First-principles data

When Pb5S2SeTe2 (I4mm) is calculated with LAK, the electron effective mass m* is 1.01 mₑ.
We ran DD-RSH-CAM on W2MoSe6 (P-6m2) (at 0.5 GPa) and found that its theoretical energy gap is 1.5 eV.
We ran hybrid DFT (HSE06) on Fe2Sb3 (R-3c) (remark: doubtful) and found that its average volume per atom is 22 Å³ per atom.
We ran DFT (r2SCAN) on ordered Cd₀.₇₅Hg₀.₂₅S₀.₇₅Se₀.₂₅ (Amm2, #38) and found that its hole effective mass m_h* harmonically averaged over directions is 0.272 mₑ, its G_H is 15.96 GPa, its Hill Young's modulus E_H is 43.83 GPa, its polycrystalline Poisson's ratio ν (Hill average) is 0.373 and its polycrystalline longitudinal elastic wave velocity v_l is 3.758 km s⁻¹.
We ran DFT-PBEsol on RuCuAl₃ (I4mm, #107) and found that its reflectivity at 589 nm is 47.84 %, its refractive index at 589 nm is 3.228, its optical constant k at λ = 589 nm is 2.623 and its optical constant k at λ = 193 nm is 2.559.
We ran HSE12s on HfZrVS₆ (R3, #146) and found that its theoretical energy gap is 0.0 eV.
When ScAgNiGa (P6̄m2, #187) is calculated with HSEsol, the theoretical energy gap is 0.0 eV.
We ran rSCAN on ordered KInS₁.₅Te₀.₅ (C2, #5) (+2% biaxial strain in the (010) plane) and found that its theoretical direct band gap is 2.259 eV.
When unstrained C4H10N2O4 (P212121) is measured, the volume is 8.11 Å³/atom (diffraction). We ran r2SCAN+D3(BJ) on C₄H₁₀N₂O₄ (P2₁2₁2₁, #19) (-0.5% biaxial strain in the (001) plane) and found that its average volume per atom is 8 Å³ per atom.
We ran BLYP+D3 on ordered Cs₀.₅Rb₀.₅LiS₀.₅Se₀.₅ (Amm2, #38) (remark: doubtful) and found that its hole effective mass m_h* harmonically averaged over directions is 1.385 mₑ.
When OsS₂Br₁₂ (C2/m, #12) is calculated with r2SCAN+rVV10 (remark: doubtful), the electron effective mass m* is 1.82 mₑ.
In the lab, C3H7NO2 (P-1) at ambient pressure shows a volume of 9.91 Å³/atom (diffraction). We ran DFT (LDA) on C₃H₇NO₂ (P1̄, #2) (at 1 GPa) and found that its average volume per atom is 7 Å³ per atom.